Simulation summary

AlYO3 (space group P3m1); PBEsol; V/N 11.9 Å³ per atom [experiment: AlYO3 (P63/mmc): volume = 12.34 Å³/atom (diffraction)]
tetragonal ordered Ba<sub>0.5</sub>Ca<sub>0.5</sub>TiO<sub>3</sub> (space group P4/mmm, No. 123); PBEsol; V/N 12.0 Å³ per atom
cubic palladium monogermanide (space group P2<sub>1</sub>3, No. 198); PET-OMAD-S (machine-learned potential); V/N 15.3 Å³ per atom [experiment: PdGe (Pnma): volume = 15.75 Å³/atom (diffraction)]
trigonal AuPdSn<sub>2</sub> (space group P-3m1, No. 164); PBEsol; V/N 20.9 Å³ per atom
monoclinic ordered InTe<sub>0.5</sub>Se<sub>0.5</sub> (space group Cm, No. 8); PET-MAD-S 1.6+D3(BJ) (machine-learned potential); V/N 32.4 Å³ per atom
orthorhombic AsAu<sub>2</sub>BiSr<sub>2</sub> (space group Amm2, No. 38); PBEsol; V/N 26.7 Å³ per atom
La3ScO6 (space group R3); AM05; V/N 15.5 Å³ per atom
ZnInAlO4 (space group Imma); r2SCAN+rVV10; V/N 11.0 Å³ per atom
hexagonal silicon dioxide (space group P6<sub>2</sub>22, No. 180); r2SCAN; V/N 13.7 Å³ per atom [experiment: volume = 13.23 Å³/atom (diffraction)]
monoclinic NiPdSi<sub>2</sub> (space group P2<sub>1</sub>/m, No. 11); r2SCAN; V/N 13.4 Å³ per atom
Zn2TeSe (space group P-4m2); PBE+D3(BJ); V/N 25.3 Å³ per atom
orthorhombic As<sub>2</sub>Ga<sub>3</sub>P (space group Imm2, No. 44); PBEsol; V/N 21.8 Å³ per atom
rhombohedral As<sub>2</sub>In<sub>5</sub>NP<sub>2</sub> (space group R3m, No. 160); PET-OMat-S (machine-learned potential); V/N 25.5 Å³ per atom
tetragonal NiZr<sub>2</sub> (space group I4/mcm, No. 140); PBEsol; V/N 17.7 Å³ per atom [experiment: volume = 18.47 Å³/atom (diffraction)]
germanium; GFN1-xTB (tight binding); V/N 24.4 Å³ per atom [experiment: volume = 22.64 Å³/atom (298 K, diffraction)]
tetragonal Co<sub>4</sub>Fe<sub>5</sub>Ni (space group P4/mmm, No. 123); PBEsol; V/N 11.0 Å³ per atom